First-principles data

PET-MAD-S 1.6 (machine-learned potential) gives InBP2 (space group R3m) a volume of 18.2 Å³/atom.
SevenNet-0 (machine-learned potential) gives Sn₅Ge₃ (space group P-43m) a volume of 31.8 Å³/atom.
LAK gives Pd (at 20 GPa) a volume of 14.6 Å³/atom. When Pd (Fm-3m) at ambient pressure is measured, the volume is 14.71 Å³/atom (diffraction).
PBE gives In4Al4As7Sb (space group Pm) (-0.5% biaxial strain in the (001) plane) a volume of 27.0 Å³/atom.
PBEsol predicts that Pb₂SSe (space group P4/mmm) has a volume of 27.1 Å³/atom.
PET-OMAD-S+D3(BJ) (machine-learned potential) gives Se (space group P3₁21) a volume of 22.4 Å³/atom. In the lab, Se (P3121) shows a volume of 26.10 Å³/atom (diffraction).
PBEsol+D3(BJ) gives Al₂PAs (space group P3m1) (+2.4% biaxial strain in the (0001) plane) a volume of 21.8 Å³/atom.
PBEsol gives Pt₃PdSi₄ (space group Pmc2₁) (-1.5% uniaxial strain along [100]) a volume of 14.8 Å³/atom.
r2SCAN+D3(BJ) gives Ca₂H₂ClBr (space group P4mm) a volume of 17.7 Å³/atom.
PBEsol predicts that Fe3Co2Cu7 (space group P-4m2) (at 4 GPa) has a volume of 11.1 Å³/atom.
PET-MAD-S 1.6+D3(BJ) (machine-learned potential) predicts that BaZr3O6 (space group R32) has a volume of 13.6 Å³/atom.
PBE predicts that YSc₂Ga₂N₅ (space group R-3m) has a volume of 11.5 Å³/atom.
LDA gives CoGe (space group Pm-3m) a volume of 11.6 Å³/atom.
BLYP predicts that Ta₂MoN₃ (space group P-6m2) (at 4 GPa) has a volume of 11.0 Å³/atom.
r2SCAN gives ZrSi₃O₈ (space group Fmm2) a volume of 20.5 Å³/atom.
LDA gives B2 LaMg (space group Pm-3m) a volume of 29.8 Å³/atom. Measurements on it find a volume of 31.17 Å³/atom (diffraction).